TiYLu2O6 (R32, #155) by DFT-PBEsol -> heat of formation -3.3 eV per atom
MgCd3Zn2S6 (P3m1) by DFT-PBE -> cell length a 4.043 angstrom, c-axis length 19.96 angstrom, calculated density 4.023 g cm⁻³, average distance from each atom to its closest neighbor 2.437 angstrom, shortest Zn–neighbor distance in the first coordination shell 2.350 angstrom, maximum first-shell bond length around zinc 2.438 angstrom
Sb4Se3Te3, sheet, -1.5% biaxial strain in its plane by DFT-PBEsol -> ionization potential (IP) 5.0 eV
ordered Ge0.75Si0.25 (P-3m1, #164), +0.8% uniaxial strain along [0001] by Tersoff (force field) -> average volume per atom 22 Å³ per atom
Sn5As3 (R3m, #160) by DFT-PBEsol (remark: doubtful: it includes the strain energy of another functional's geometry) -> heat of formation 0.0 eV per atom
TaW (Cmmm, #65), -1.2% biaxial strain in the (100) plane by DFT-PBEsol (remark: without LO-TO splitting) -> highest-frequency Γ mode without LO–TO splitting 205 cm⁻¹
rocksalt LaAs, +1.5% uniaxial strain along [110] by MACE-MPA-0 (machine-learned potential) -> minimum optical phonon frequency ω_min at the Γ point (imaginary modes negative) 113.3 cm⁻¹
ZnAuCu (Imma, #74) by DFT-PBEsol -> D(E) averaged from about 0.2 eV below to about 0.2 eV above EF 0.328 states/eV per atom
Au7Cu3 (C2, #5) by EAM (force field) -> minimum optical phonon frequency ω_min at the Γ point (imaginary modes negative) 51.96 cm⁻¹
Sc3GaN4 (R-3m) by DFT-PBE (remark: doubtful: it includes the strain energy of another functional's geometry) -> heat of formation -1.6 eV per atom
Ba2Sb (I4/mmm, #139) by PET-MAD-S 1.6 (machine-learned potential) -> average volume per atom 43 Å³ per atom
Pb2HfNbO6 (Pmm2, #25) by DFT-PBE -> calculated density 9.192 g cm⁻³, average distance from each atom to its closest neighbor 2.145 angstrom, cell length a 4.130 angstrom, b-axis length 8.279 angstrom, c-axis length 4.130 angstrom, average distance from the Nb site to its 5 nearest neighbors 2.045 angstrom
ZrSeTe, sheet by DFT-PBE (remark: doubtful) -> electron affinity χ 5.3 eV
ordered W0.5Mo0.5O2, sheet by PBE0@PBE -> electron affinity χ 4.6 eV
LaAsTe3 (P21/m, #11) by DFT-PBE -> calculated density 6.348 g cm⁻³, average distance from each atom to its closest neighbor 2.769 angstrom, cell length a 6.036 angstrom, b-axis length 7.300 angstrom, c-axis length 7.281 angstrom, conventional-cell β 103.4 deg
ordered ZnSe0.5Te0.5 (Pm, #6), -2.25% biaxial strain in the (001) plane, other dimensions held by DFT-PBEsol -> directionally averaged hole effective mass (harmonic mean) 0.209 m_e, ΔE vs. the undeformed cell 12.64 meV atom⁻¹, mean biaxial stress (tension positive) -3.467 GPa
NiAg2Al3 (P4/mmm), +1.5% biaxial strain in the (001) plane, other dimensions held by DFT-PBE -> D(E) averaged from about 0.2 eV below to about 0.2 eV above EF 0.310 states/eV per atom, ΔE vs. the undeformed cell 4.790 meV atom⁻¹, mean biaxial stress (tension positive) 3.308 GPa
open-framework Si (Si24) (Cmcm) by DFT (LDA) -> theoretical Eg 0.4 eV; vs expt.: band gap 1.29 eV (powder, optical absorption edge)
Pb2NBr (R-3m, #166) by DFT-PBE -> average volume per atom 24 Å³ per atom
GeC (R-3m, #166) by DFT (LDA) -> theoretical Eg 0.4 eV
beta-NaFeO2-type ZnGeN2, +1% biaxial strain in the (001) plane by PBE+D3 -> me* 0.16 m_e
In3GaP3As (Pmm2), +2.4% biaxial strain in the (001) plane by PW91 -> ΔE vs. the undeformed cell 7.789 meV atom⁻¹, mean biaxial stress (tension positive) 1.997 GPa
NiClI, sheet, +2.4% biaxial strain in its plane by DFT-PBEsol (remark: doubtful) -> ionization potential (IP) 4.9 eV
TiTaSiGe (Pmmm), -2% biaxial strain in the (010) plane by MACE-MPA-0 (machine-learned potential) -> ΔE vs. the undeformed cell 16.19 meV atom⁻¹, mean biaxial stress (tension positive) -8.539 GPa